MACE-MPA-0+D3(BJ) (machine-learned potential) run on MgGeN2 (P3m1) (remark: without LO-TO splitting) finished: highest-frequency Γ mode without LO–TO splitting = 805 cm⁻¹
LDA run on luzonite-type In0.25Ga0.75As (remark: without LO-TO splitting) finished: highest-frequency Γ mode without LO–TO splitting = 260 cm⁻¹
MACE-MPA-0 (machine-learned potential) run on ScInN2 (R-3m), +1% biaxial strain in the (0001) plane (remark: without LO-TO splitting) finished: highest-frequency Γ mode without LO–TO splitting = 545 cm⁻¹
AM05 run on CsPbBr2Cl (P4/mmm), +2% biaxial strain in the (110) plane, other dimensions held (remark: without LO-TO splitting) finished: highest-frequency Γ mode without LO–TO splitting = 101 cm⁻¹
SevenNet-l3i5 (machine-learned potential) run on InGaO3 (No. 161), ε = +1.6% along [11-20], all other strain components zero (remark: without LO-TO splitting) finished: highest-frequency Γ mode without LO–TO splitting = 590 cm⁻¹
MACE-MPA-0 (machine-learned potential) run on ordered In0.5Ga0.5AlSe3 (No. 6) (remark: without LO-TO splitting) finished: highest-frequency Γ mode without LO–TO splitting = 393 cm⁻¹
PBEsol run on Na2InScF6 (Fm-3m) (remark: without LO-TO splitting) finished: highest-frequency Γ mode without LO–TO splitting = 513 cm⁻¹
vdW-DF-C09 run on ordered Si0.5Sn0.5 (No. 51) (remark: without LO-TO splitting) finished: highest-frequency Γ mode without LO–TO splitting = 410 cm⁻¹
PBE run on ZnSiN2 (No. 160) (remark: without LO-TO splitting) finished: highest-frequency Γ mode without LO–TO splitting = 985 cm⁻¹
PBEsol run on BiInS3, 2D sheet (remark: without LO-TO splitting) finished: highest-frequency Γ mode without LO–TO splitting = 278 cm⁻¹
PBE run on NbN (No. 109) (remark: without LO-TO splitting) finished: highest-frequency Γ mode without LO–TO splitting = 571 cm⁻¹
PET-OMAD-S (machine-learned potential) run on In2BSb3 (I-4m2) (remark: without LO-TO splitting) finished: highest-frequency Γ mode without LO–TO splitting = 466 cm⁻¹
PBE run on NaH (No. 225) (remark: without LO-TO splitting) finished: highest-frequency Γ mode without LO–TO splitting = 497 cm⁻¹; vs expt.: highest zone-centre phonon 500.3 cm⁻¹ (powder, zone-centre TO phonon)
PBEsol run on cubic BaCl2 (Fm-3m) (remark: without LO-TO splitting) finished: highest-frequency Γ mode without LO–TO splitting = 164 cm⁻¹
PW91 run on rock-salt ZnO (No. 225), +2% uniaxial strain parallel to [110] (remark: without LO-TO splitting) finished: highest-frequency Γ mode without LO–TO splitting = 254 cm⁻¹; vs expt.: ZnO (P63mc): highest zone-centre phonon 552 cm⁻¹ (the silent B1 mode, at 10 K, by inelastic neutron scattering, on a single crystal)
PET-OMat-S+D3(BJ) (machine-learned potential) run on ordered Sc0.6In0.4N (No. 12) (remark: without LO-TO splitting) finished: highest-frequency Γ mode without LO–TO splitting = 578 cm⁻¹
Stillinger-Weber (force field) run on ordered Cd0.5Zn0.5Se0.5Te0.5 (No. 160), under biaxial strain of -1.2% in the (10-10) plane (remark: without LO-TO splitting) finished: highest-frequency Γ mode without LO–TO splitting = 305 cm⁻¹
GFN1-xTB (tight binding) run on omega-phase Ti (remark: without LO-TO splitting) finished: highest-frequency Γ mode without LO–TO splitting = 281 cm⁻¹
PET-MAD-S 1.6 (machine-learned potential) run on Y3Ga2N5 (No. 12) (remark: without LO-TO splitting) finished: highest-frequency Γ mode without LO–TO splitting = 655 cm⁻¹
MACE-MPA-0 (machine-learned potential) run on Al5BN3P3 (No. 8) (remark: without LO-TO splitting) finished: highest-frequency Γ mode without LO–TO splitting = 721 cm⁻¹
EAM (force field) run on fluorite-type PtAl2 (No. 225) (remark: without LO-TO splitting) finished: highest-frequency Γ mode without LO–TO splitting = 245 cm⁻¹
PBEsol run on NiAs-type NiBi (No. 194), -1% uniaxial strain parallel to [0001] (remark: without LO-TO splitting) finished: highest-frequency Γ mode without LO–TO splitting = 231 cm⁻¹
PBEsol run on γ-TiAl (No. 123), under an applied pressure of 6 GPa (remark: without LO-TO splitting) finished: highest-frequency Γ mode without LO–TO splitting = 340 cm⁻¹
PBEsol run on Ga3P2As (No. 156), under an applied pressure of 8 GPa (remark: without LO-TO splitting) finished: highest-frequency Γ mode without LO–TO splitting = 403 cm⁻¹